Calculated properties

## ordered Sn0.25Si0.25Ge0.5 (space group Pm), uniaxially strained by +2% along [010]
DFT (r2SCAN) results
a-axis lattice constant: 7.119 Å
b-axis length: 4.215 Å
c lattice constant: 7.133 Å
ρ: 4.795 g/cm³
average nearest-neighbor distance: 2.461 Å
shortest Si–neighbor distance in the first coordination shell: 2.394 Å

## PbSnSe2 (space group Cm)
r2SCAN+rVV10 results
a-axis lattice constant: 7.228 Å
b-axis length: 4.175 Å
c lattice constant: 8.013 Å
ρ: 6.967 g/cm³
average nearest-neighbor distance: 2.885 Å
mean interatomic distance between selenium and its 3 nearest neighbouring atoms: 2.885 Å

## Pd1 Ru1 Ti4 (space group P4/mmm)
DFT (r2SCAN) results
a-axis lattice constant: 3.078 Å
c lattice constant: 9.814 Å
ρ: 7.127 g/cm³
average nearest-neighbor distance: 2.690 Å
mean interatomic distance between ruthenium and its 8 nearest neighbouring atoms: 2.653 Å

## Pb3 Si3 Sn2 (space group Cmm2), (001) in-plane biaxial strain of -1%
DFT (r2SCAN) results
a-axis lattice constant: 8.688 Å
b-axis length: 8.781 Å
c lattice constant: 6.429 Å
ρ: 6.388 g/cm³
average nearest-neighbor distance: 2.587 Å
shortest Si–neighbor distance in the first coordination shell: 2.437 Å

## LiBiTi2O6 (space group Pmm2)
hybrid DFT (HSE06) results
a-axis lattice constant: 3.710 Å
b-axis length: 7.489 Å
c lattice constant: 4.755 Å
ρ: 5.123 g/cm³
average nearest-neighbor distance: 1.894 Å

## Fr1 Hg1 Li1 Te2 (space group I-4m2)
DFT (r2SCAN) results
a-axis lattice constant: 4.688 Å
c lattice constant: 16.01 Å
ρ: 6.472 g/cm³
average nearest-neighbor distance: 3.116 Å
mean interatomic distance between tellurium and its 4 nearest neighbouring atoms: 2.883 Å

## bcc SF6 (space group Im-3m)
HSE06+D3 results
remark: doubtful: two programs disagree under rev-vdW-DF2
a-axis lattice constant: 5.768 Å
measured: a = 5.89 Å (190 K, neutron powder diffraction)

## ordered Ga0.2Al0.8As0.2Sb0.8 (space group R3m)
DFT (PBEsol) results
a-axis lattice constant: 4.291 Å
c lattice constant: 52.48 Å
ρ: 4.403 g/cm³
average nearest-neighbor distance: 2.600 Å
shortest Al–neighbor distance in the first coordination shell: 2.459 Å
maximum first-shell Al–neighbour separation r_max: 2.664 Å

## Bi1 Ca2 O6 Sb1 (space group R3)
DFT (r2SCAN) results
a-axis lattice constant: 5.733 Å
c lattice constant: 14.98 Å
ρ: 5.923 g/cm³
average nearest-neighbor distance: 2.093 Å
mean interatomic distance between calcium and its 6 nearest neighbouring atoms: 2.390 Å

## ordered Mg0.4Cd0.6S0.6Se0.4 (space group R3m)
hybrid DFT (HSE06) results
a-axis lattice constant: 4.171 Å
c lattice constant: 51.26 Å
ρ: 4.129 g/cm³
average nearest-neighbor distance: 2.538 Å
shortest Se–neighbor distance in the first coordination shell: 2.577 Å
maximum first-shell Se–neighbour separation r_max: 2.648 Å

## Ag5 Sr1 (space group F-43m), at 1 GPa
DFT (r2SCAN) results
a-axis lattice constant: 7.904 Å
ρ: 8.433 g/cm³
average nearest-neighbor distance: 2.944 Å
shortest Sr–neighbor distance in the first coordination shell: 3.279 Å
maximum first-shell Sr–neighbour separation r_max: 3.423 Å
(V − V_0)/V_0: -1.374 %
measured: Ag5 Sr1 (hexagonal, P6/mmm) at ambient pressure: density 8.16 g/cm³

## ordered AlP0.5As0.5 (space group P-4m2)
DFT (r2SCAN) results
a-axis lattice constant: 3.941 Å
c lattice constant: 5.572 Å
ρ: 3.068 g/cm³
average nearest-neighbor distance: 2.400 Å
shortest P–neighbor distance in the first coordination shell: 2.387 Å
maximum first-shell P–neighbour separation r_max: 2.387 Å

## Cu2 Mg1 Sc1 (space group Fm-3m)
DFT (r2SCAN) results
a-axis lattice constant: 6.348 Å
ρ: 5.099 g/cm³
average nearest-neighbor distance: 2.749 Å
shortest Cu–neighbor distance in the first coordination shell: 2.749 Å
maximum first-shell Cu–neighbour separation r_max: 2.749 Å

## As1 Ba1 Br1 Mg1 (space group P4/nmm), (110) in-plane biaxial strain of -1%
DFT (r2SCAN) results
a-axis lattice constant: 4.758 Å
c lattice constant: 10.28 Å
ρ: 4.518 g/cm³
average nearest-neighbor distance: 2.955 Å
shortest Br–neighbor distance in the first coordination shell: 3.178 Å
maximum first-shell Br–neighbour separation r_max: 3.390 Å

## 4H-silicon carbide (space group P63mc), (0001) in-plane biaxial strain of -1.2%
DFT (r2SCAN) results
a-axis lattice constant: 3.040 Å
c lattice constant: 10.10 Å
ρ: 3.297 g/cm³
average nearest-neighbor distance: 1.867 Å
shortest C–neighbor distance in the first coordination shell: 1.866 Å
maximum first-shell C–neighbour separation r_max: 1.891 Å
measured: unstrained SiC (4-layer polytype, P63mc): density 3.2 g/cm³ (ceramic, sintered, mixed 4H/6H, powder with 1.69 wt% O); unstrained SiC (4H, P63mc): a = 3.073, c = 10.053 Å (300 K, X-ray diffraction)

## InAlS3 (space group R3c), -1.5% uniaxial strain along [0001]
DFT (r2SCAN) results
a-axis lattice constant: 6.345 Å
c lattice constant: 16.66 Å
ρ: 4.081 g/cm³
average nearest-neighbor distance: 2.422 Å
shortest Al–neighbor distance in the first coordination shell: 2.394 Å
maximum first-shell Al–neighbour separation r_max: 2.493 Å

## Cs1 K1 O2 Pd1 (space group C2/m)
DFT (PBEsol) results
a-axis lattice constant: 9.741 Å
b-axis length: 6.115 Å
c lattice constant: 6.369 Å
ρ: 5.739 g/cm³
average nearest-neighbor distance: 2.374 Å
conventional-cell β: 108.7 degrees

## Ag1 B1 O4 Zn2 (space group I-42m)
DFT (r2SCAN) results
a-axis lattice constant: 4.761 Å
c lattice constant: 7.362 Å
ρ: 6.237 g/cm³
average nearest-neighbor distance: 1.722 Å

## CaMg3O4 (space group Cmmm)
hybrid DFT (HSE06) results
a-axis lattice constant: 6.190 Å
b-axis length: 8.740 Å
c lattice constant: 3.087 Å
ρ: 3.519 g/cm³
average nearest-neighbor distance: 2.148 Å
mean interatomic distance between magnesium and its 6 nearest neighbouring atoms: 2.161 Å

## ordered Ge0.5Si0.5C (space group P-6m2), at 4.5 GPa
r2SCAN+D3(BJ) results
a-axis lattice constant: 3.129 Å
c lattice constant: 6.316 Å
ρ: 3.868 g/cm³
average nearest-neighbor distance: 1.807 Å
shortest Ge–neighbor distance in the first coordination shell: 1.807 Å
maximum first-shell Ge–neighbour separation r_max: 1.807 Å

## WMoRh2 (space group P4/mmm)
DFT (PBEsol) results
a-axis lattice constant: 2.721 Å
c lattice constant: 7.763 Å
ρ: 14.03 g/cm³
average nearest-neighbor distance: 2.721 Å

## C1 Si3 (space group Pmn21), (100) in-plane biaxial strain of -1.5%
DFT (PBEsol) results
a-axis lattice constant: 3.391 Å
b-axis length: 5.682 Å
c lattice constant: 5.954 Å
ρ: 2.787 g/cm³
average nearest-neighbor distance: 1.908 Å
shortest Si–neighbor distance in the first coordination shell: 1.886 Å

## ZrAu2CuZn2 (space group C2/m)
DFT (r2SCAN) results
a-axis lattice constant: 7.578 Å
b-axis length: 4.386 Å
c lattice constant: 5.923 Å
ρ: 11.46 g/cm³
average nearest-neighbor distance: 2.652 Å
mean interatomic distance between zirconium and its 14 nearest neighbouring atoms: 3.008 Å

## Al3 B1 N2 P2 (space group P-4m2), at 12 GPa
DFT (r2SCAN) results
a-axis lattice constant: 3.251 Å
c lattice constant: 9.092 Å
ρ: 3.140 g/cm³
average nearest-neighbor distance: 1.911 Å
shortest N–neighbor distance in the first coordination shell: 1.885 Å
maximum first-shell N–neighbour separation r_max: 1.900 Å

## Ti3Mn2Ru (space group P4/mmm)
DFT (PBEsol) results
a-axis lattice constant: 2.981 Å
c lattice constant: 8.932 Å
ρ: 7.417 g/cm³
average nearest-neighbor distance: 2.570 Å
mean interatomic distance between ruthenium and its 8 nearest neighbouring atoms: 2.619 Å

## Ag2 In1 Y3 (space group P4/mmm)
DFT (r2SCAN) results
a-axis lattice constant: 3.649 Å
c lattice constant: 11.16 Å
ρ: 6.674 g/cm³
average nearest-neighbor distance: 3.157 Å
mean interatomic distance between silver and its 8 nearest neighbouring atoms: 3.146 Å

## AlB2-type yttrium disilicide
DFT (PBEsol) results
a-axis lattice constant: 4.071 Å
c lattice constant: 3.890 Å
ρ: 4.315 g/cm³
average nearest-neighbor distance: 2.584 Å
measured: a = 3.83, c = 4.14 Å (diffraction), density 4.265 g/cm³ (hexagonal, X-ray)

## carbon dioxide (CO2) (space group R-3c), at 1 GPa
r2SCAN+D3(BJ) results
remark: doubtful
a-axis lattice constant: 9.523 Å
(V − V_0)/V_0: -7.735 %

## Sb1 Sc2 Te1 (space group R3m)
DFT (r2SCAN) results
a-axis lattice constant: 4.086 Å
c lattice constant: 21.38 Å
ρ: 5.465 g/cm³
average nearest-neighbor distance: 2.911 Å

## ordered Sn0.6Ge0.1Si0.3 (space group R3m)
DFT (PBEsol) results
a-axis lattice constant: 4.315 Å
c lattice constant: 53.47 Å
ρ: 5.022 g/cm³
average nearest-neighbor distance: 2.603 Å

## Hf1 N1 Ta2 (space group P4/nmm)
DFT (r2SCAN) results
a-axis lattice constant: 3.291 Å
c lattice constant: 11.16 Å
ρ: 15.23 g/cm³
average nearest-neighbor distance: 2.310 Å
shortest N–neighbor distance in the first coordination shell: 2.130 Å
maximum first-shell N–neighbour separation r_max: 2.328 Å

## Ni3 Ti1 (space group Fmmm)
DFT (r2SCAN) results
a-axis lattice constant: 5.033 Å
b-axis length: 5.034 Å
c lattice constant: 7.234 Å
ρ: 8.117 g/cm³
average nearest-neighbor distance: 2.516 Å
mean interatomic distance between titanium and its 12 nearest neighbouring atoms: 2.530 Å